Calculated properties

compound & symmetry & system & functional & remark & highest Γ-point phonon frequency [cm⁻¹] & observed \\
\hline
CaMgSe$_2$ & R3m & - & r2SCAN meta-GGA & without LO-TO splitting & 310 & - \\
AlHgITe & P3m1 & - & r2SCAN meta-GGA & without LO-TO splitting & 421 & - \\
ordered AlAs$_{0.6}$P$_{0.4}$ & R3m & - & MACE-MPA-0 (machine-learned potential) & without LO-TO splitting & 421 & - \\
Rb2AgAlI6 & Fm-3m & - & SevenNet-l3i5 (machine-learned potential) & without LO-TO splitting & 171 & - \\
C54 TiGe2 & Fddd & - & DFT-LDA & without LO-TO splitting & 324 & - \\
SrAl2SnSi & I4mm & - & GGA-PBEsol & without LO-TO splitting & 307 & - \\
AlNi$_2$Pd & P4/mmm & uniaxially strained by -1.5% along [001], zero transverse strain & HSE06 hybrid DFT & without LO-TO splitting & 297 & - \\
NiSi & Immm & - & MACE-MPA-0 (machine-learned potential) & doubtful: it relaxed to a cell whose proportions differ from the given one's by over 8%; without LO-TO splitting & 446 & NiSi (Pnma): highest zone-centre phonon = 398 cm⁻¹ (film, Raman scattering at room temperature) \\
Cl$_4$I$_2$K$_2$Te & I4/mmm & at p = 4.5 GPa & GGA-PBEsol & without LO-TO splitting & 307 & - \\
Cu$_2$NiSc$_3$ & Cmmm & -3% biaxial strain parallel to (001) & GGA-PBEsol & without LO-TO splitting & 255 & - \\
BaSiSr & Pnma & - & PET-OMAD-S (machine-learned potential) & without LO-TO splitting & 214 & - \\
Ge$_2$Ni$_2$Zr & I4/mmm & - & HSE06 hybrid DFT & without LO-TO splitting & 303 & - \\